* monoclinic Cs4PtO4 [C2/m], (001) plane strained biaxially by -3%: SevenNet-0 (machine-learned potential) atomic volume 25 Å3/atom
* hexagonal MgCdCu3Al [P63mc]: DFT-PBEsol atomic volume 14 Å3/atom
* CsNa2P [Pmmn]: DFT-HSE06 atomic volume 32 Å3/atom
* trigonal AlPbSb [P-3m1]: BLYP atomic volume 37 Å3/atom
* tetragonal ZrNb2Mn [P4/mmm], ε_[110] = +1.5%, uniaxial: vdW-DF2 atomic volume 18 Å3/atom
* TiMoSe4 [Cm]: HSE06+D3(BJ) atomic volume 19 Å3/atom
* L10 CoPt [P4/mmm], ε_[001] = -0.5%, uniaxial: EAM (force field) atomic volume 13 Å3/atom; vs measured: unstrained CoPt (P4/mmm): volume 13.34 Å³/atom (diffraction)
* Ni2Cu3 [Immm]: DFT-PBEsol atomic volume 11 Å3/atom
* Hf2AuAg [Pmma]: PET-OMAD-S (machine-learned potential) atomic volume 19 Å3/atom
* monoclinic La4Y2Ge3Se3 [C2/m]: DFT-HSE06 atomic volume 28 Å3/atom
* CsInTlBi [R3m]: MACE-MPA-0 (machine-learned potential) atomic volume 43 Å3/atom
* rhombohedral Al3PO7 [R3m]: DFT-r2SCAN atomic volume 10 Å3/atom
* orthorhombic CrFI2 [Immm]: rev-vdW-DF2 atomic volume 26 Å3/atom
* trigonal ZrTaSe2Te2 [P-3m1], under 2 GPa: r2SCAN+D3(BJ) atomic volume 25 Å3/atom
* MgC2 [P42/mnm], +1.5% biaxial strain in the (110) plane: DFT-HSE06 atomic volume 13 Å3/atom
* tetragonal Ga2Se2Te [I41md], (001) plane strained biaxially by -0.75%: SOGGA atomic volume 27 Å3/atom; vs measured: unstrained Ga2Se2Te (I41md): volume 28.26 Å³/atom (diffraction)
* rhombohedral Pb7Se5Te2 [R3m]: PET-OMAD-S (machine-learned potential) atomic volume 38 Å3/atom
* trigonal MnNiS2O8 [P-3m1]: DFT-r2SCAN atomic volume 11 Å3/atom
* tetragonal PdNiSn4 [P4/mmm], ε_[001] = +1.5%, uniaxial: SOGGA atomic volume 21 Å3/atom
* tetragonal Ir5InAl4 [P4/mmm]: DFT-HSE06 atomic volume 14 Å3/atom
* stannite-type Cu2CdGeTe4, (001) plane strained biaxially by +1.2%: DFT-PBEsol atomic volume 28 Å3/atom
* chalcopyrite AgAlS2 [I-42d]: PET-OMAD-S (machine-learned potential) atomic volume 21 Å3/atom; vs measured: volume 20.80 Å³/atom (diffraction)
* trigonal YNi2O6 [P-31m]: PET-OMat-S (machine-learned potential) atomic volume 11 Å3/atom
* hexachlorobenzene (C6Cl6): r2SCAN+D3(BJ)-ATM atomic volume 18 Å3/atom
* tetragonal HgSn2Se3 [I4/mmm]: DFT-r2SCAN atomic volume 26 Å3/atom
* chalcopyrite MgSiP2: DFT-HSE06 atomic volume 21 Å3/atom; vs measured: volume 20.65 Å³/atom (diffraction)
* monoclinic SrCa4MgO6 [C2/m]: DFT-HSE06 atomic volume 14 Å3/atom
* 3R graphite (C), ε_[11-20] = +1.5%, uniaxial: optB88-vdW atomic volume 9 Å3/atom; vs measured: unstrained C (R-3m): volume 8.74 Å³/atom (diffraction)
* trigonal SiC [P3m1], (11-20) plane strained biaxially by +2%: MEAM (force field) atomic volume 11 Å3/atom; vs measured: unstrained SiC (R3m): volume 10.35 Å³/atom (diffraction)
* Ba4MgO5 [I4/m]: DFT-r2SCAN atomic volume 19 Å3/atom
* α-CF4 [C2/c]: PBEsol+D3(BJ) atomic volume 12 Å3/atom; vs measured: volume 13.32 Å³/atom (diffraction)
* FeCoPd6 [P4/mmm], -2.25% biaxial strain in the (001) plane: DFT-PBEsol atomic volume 14 Å3/atom